Ag₂VF₇ (C2/c, monoclinic) by HSE06 → calculated E_gap 1.27 eV
HfTaO₃N (P2₁, monoclinic) by r2SCAN → calculated E_gap 3.33 eV [experimental value: Ta0.5Hf0.5N0.5O1.5 (alloy, P21/c): band gap = 2.27 eV (diffuse reflectance)]
ErCu₄Cd (F4̄3m, cubic) by r2SCAN (remark: 4f levels left out) → calculated E_gap 0.00 eV
C14H11BrN2O4 (P-1) by HSE06 → calculated E_gap 2.58 eV